Calculated properties

1. BaPSe3 (space group No. 14): HSE06@PBE calculated energy gap 3.01 eV
2. CuCd2GaS4 (space group No. 121), -2.4% (100) biaxial strain: hybrid DFT (HSE06) calculated energy gap 1.82 eV
3. WNb3 (space group P4/mmm), on the lattice of WMo3: LAK calculated energy gap 0.00 eV
4. WMo (space group No. 65), P = 6 GPa: DFT-PBEsol calculated energy gap 0.00 eV
5. Al4Se3S (space group P3m1), +1.6% biaxial strain in the (0001) plane, other dimensions held: GW (G0W0@PBE) calculated energy gap 2.10 eV
6. WMoS4, free-standing 2D crystal, +1.5% equibiaxial in-plane strain: GLLB-SC calculated energy gap 2.17 eV
7. Ga2Al3P5 (space group No. 119): SCAN calculated energy gap 1.85 eV
8. SiGe (space group No. 166): GW (G0W0@PBEsol) calculated energy gap 0.92 eV; vs experiment: Si0.5Ge0.5 (alloy, amorphous): optical gap = 1.43 eV (film, hydrogenated a-Si,Ge:H, about 50 at.% Ge, magnetron sputtered, Tauc plot)
9. PbTiO2Te (space group No. 99): GW (G0W0@LDA) calculated energy gap 1.07 eV
10. MoWS2Se2 (space group No. 187), +0.75% (0001) biaxial strain: PBE0@PBE calculated energy gap 1.90 eV; vs experiment: MoWS2Se2 (alloy, P63/mmc): optical gap = 1.74 eV (nanostructure, UV-Vis absorbance)
11. Ti2CH (space group R-3m), on the lattice of Hf2CH: DFT (r2SCAN) calculated energy gap 0.00 eV
12. SiPH6F, free-standing 2D crystal: PBE0@PBE calculated energy gap 7.11 eV
13. ZnSiO3 (space group Ibam), -1.2% uniaxial strain along [001]: HSE06@PBE calculated energy gap 5.33 eV
14. Cd5ZnO6 (space group No. 164), +4.5% (0001) biaxial strain: PBE+D4 calculated energy gap 0.00 eV; vs experiment: Cd5ZnO6 (alloy, Fm-3m): optical gap = 2.88 eV (film, optical absorption)
15. Sn7ZnO8 (space group No. 8): rev-vdW-DF2 calculated energy gap 0.48 eV
16. Sb2SeTe2, free-standing 2D crystal, uniaxially strained by -1% along a shortest lattice vector: GLLB-SC calculated energy gap 1.39 eV